Formula	Symmetry	Case	Theory	Remark	Result	lab value
NbWS4	-	neutral V_S defect (next to 1 Nb and 2 W) in a sheet, 36-atom cell, from the pure elements	MACE-MPA-0 (machine-learned potential)	-	E_form 2.40 eV	-
RuAsN	Pmn21	(100) surface, 4.2 Å film	r²SCAN	-	computed Eg 0.00 eV	-
monoclinic InGa2Al3As6	Cm, #8	-	PET-OMAD-S (machine-learned potential)	-	mean atomic volume 23.7 Å^3/atom	-
trigonal SrMg2N2	P-3m1, #164	S_N defect, 1 in 12	PBEsol0	doubtful	net μ_spin per cell 0.500 Bohr magnetons; highest spin moment of any atom 0.028 Bohr magnetons	-
hexagonal MoP	-	(11-20) surface plane, 6.4 Å film	GGA-PBEsol	-	DOS within ~0.2 eV of EF 0.750 states/eV per atom	-
rhombohedral MnTiO3	R3c, #161	vanadium-for-titanium substitution, 1 in 8	r²SCAN	-	computed largest gap near EF 0.433 eV; computed E_gap (HOMO-LUMO) 0.000 eV	-
trigonal Ti3Mo3Al2C4	P3m1, #156	neutral V_Ti defect (site 2 of 3), 48-atom cell, from the pure elements	GGA-PBE	-	E_form 3.63 eV	-
cubic Li2IrGa	F-43m, #216	(110) surface plane, 10.5 Å film	r²SCAN	-	DOS within ~0.2 eV of EF 0.311 states/eV per atom	-
monoclinic CdSn2O3	C2/m, #12	F_O defect (next to 1 Cd and 3 Sn), 1 in 18	r²SCAN+D3(BJ)	-	unit-cell parameter a 10.03 Å; unit-cell parameter b 5.475 Å; c-axis lattice parameter 8.486 Å; ⟨dNN⟩ (dopant site, 4-fold coordination) 2.427 Å; ΔV_atom/V_atom 1.194 %	-
monoclinic Cu3In2AlO6	C2/m, #12	-	MACE-MPA-0 (machine-learned potential)	without LO-TO splitting	highest phonon wavenumber at q = 0 (without LO–TO splitting) 635 1/cm	-
NiAs-type NiBi	-	(11-20) surface plane, 6.2 Å film	r²SCAN	-	surface energy σ 0.90 J m-2	-
2H-InAs	-	(10-10) surface plane, 7.5 Å film	GGA-PBEsol	-	average distance from each atom to its closest neighbor 2.597 Å; vertical distance between the film's topmost and bottommost nuclei 5.605 Å; separation of the closest pair of atoms 2.561 Å	-
orthorhombic LaSO	Cmce, #64	(110) surface plane, 8.0 Å film	GGA-PBEsol	-	VBM depth below vacuum 3.65 eV	-
marcasite-type OsP2	-	-	GGA-PBE	-	mean atomic volume 15.1 Å^3/atom	volume = 14.45 Å³/atom (120 K, diffraction)
Al4P3As	Cm	neutral As vacancy, 32-atom cell	HSE	-	computed largest gap near EF 1.144 eV; computed E_gap (HOMO-LUMO) 0.802 eV; net μ_spin per cell 1 Bohr magnetons; highest spin moment of any atom 0.057 Bohr magnetons	-
monoclinic Be3ZnO3Se	Pm, #6	neutral V_Zn defect, 32-atom cell, from the pure elements	GGA-PBEsol	-	E_form 0.99 eV	-